First-principles data

We ran DFT (PBEsol) on the Fe-Cd-Ga compound FeCdGa5 [Ama2] and found that its lattice constant a is 8.676 Å, its lattice constant b is 6.685 Å, its lattice constant c is 7.640 Å, its density is 7.748 g/cm³ and its mean distance to the nearest neighbour is 2.517 Å. We ran HSE06+D3 on RuN3O3I [P63mc] and found that its volume is 21.5 Å³/atom. When ZnAu2SiSe2Te2 [C2] is calculated with PBE0, the computed band gap is 2.05 eV. We ran HISS on Sr2UCu2S5 [C2/m] (+3% uniaxial strain along [001]) and found that its largest spin moment on one atom is 1.882 μB. We ran HSE06 hybrid DFT on kesterite-type ZnCu2GeS4 (-2% uniaxial strain along [110]) and found that its computed smallest direct gap is 1.990 eV and its median energy of the optical transitions is 6.388 eV. As measured, unstrained ZnCu2GeS4 (I-4) has a band gap of 2.25 eV (single crystal, spectroscopic ellipsometry at room temperature). We ran r2SCAN+D3(BJ) on C10H5ClO3 [P-1] (at 2 GPa) and found that its computed smallest direct gap is 2.580 eV. When C10H16N2O3S4 [C2/c] is calculated with r2SCAN+D3(BJ), the computed smallest direct gap is 3.084 eV. We ran WC on RbRhS2 [R-3m] and found that its volume is 20.6 Å³/atom.